Simulation summary

Compound  Space group  expt.  Functional  Calculated band gap [eV]
N2OTaY  Ima2  N2OTaY (alloy, Pnma): band gap 2.1 eV (diffuse reflectance)  HSEsol  1.85